Computed values

compound, symmetry, case, theory, remark, volume [Å³/atom], experiment
In3Al2P3As2, Imm2, -, DFT (PBEsol), -, 24.3, -
CdZn2S3, I-4m2, +3% biaxial strain in the (001) plane, DFT (PBEsol), -, 21.4, -
tetragonal ScPtPdZn, I-4m2, -, BLYP, -, 17.0, -
Au2HgGeTe4, I-42m, +1% uniaxial strain along [100], DFT (PBEsol), -, 31.0, -
MgZnTe2, P-31m, -, DFT (LDA), -, 24.3, -
hexagonal SrPd2In, P6_3/mmc, uniaxial [11-20] strain of +1%, DFT (r2SCAN), -, 23.8, -
tetragonal Si7C, P-4m2, -, DFT (r2SCAN), -, 17.4, -
Cu2InGaTe4, I-42m, +1.5% biaxial strain in the (001) plane, hybrid DFT (HSE06), -, 29.4, -
trigonal SrLaAu2P2, P-3m1, uniaxial [11-20] strain of -3.6%, PET-OMAD-S (machine-learned potential), -, 22.0, -
Sc2S3, C2/c, -, PET-OMAD-S (machine-learned potential), -, 20.4, -
tetragonal Al3PAs2, I-4m2, (110)-plane biaxial strain: -0.8%, GFN1-xTB (tight binding), -, 21.4, -
orthorhombic MnGa4, Pnnm, -, DFT (r2SCAN), not the ground state; doubtful: it relaxed to a cell whose proportions differ from the given one's by over 8%, 18.6, -
orthorhombic CsSnH, Ama2, -, BEEF-vdW, -, 36.8, -
tetragonal Al3P2As, I-4m2, -, DFT (LDA), -, 20.8, -
tetragonal LaOsSi3, I4mm, -, revTPSS, -, 17.9, -
monoclinic TaPtSe3Te, Cm, (100)-plane biaxial strain: -2.4%, vdW-DF-cx, -, 22.7, -
orthorhombic MgSnZn2O4, Pmm2, -, PET-OMAD-S+D3(BJ) (machine-learned potential), -, 13.0, -
tetragonal Mg2PdH4, I4/mmm, -, DFT (r2SCAN), -, 9.1, -
orthorhombic TiHf, Pmma, -, DFT (PBEsol), -, 19.2, -
Zn3Y, Pm-3m, -, hybrid DFT (HSE06), -, 19.7, Zn3Y (Pnma): volume 18.62 Å³/atom (diffraction)
Hf2Au2CuZnAl2, P-4m2, -, GAM, -, 17.2, -
orthorhombic In4GaP3As2, Imm2, -, DFT (PBEsol), -, 25.3, -
NaCl-type CuO, -, -, HSE06+D3(BJ), -, 8.9, CuO (C2/c): volume 10.11 Å³/atom (diffraction)
perovskite KZnF3, Pm-3m, at 10 GPa, TPSS, -, 12.4, KZnF3 (Pm-3m) at ambient pressure: volume 13.29 Å³/atom (diffraction)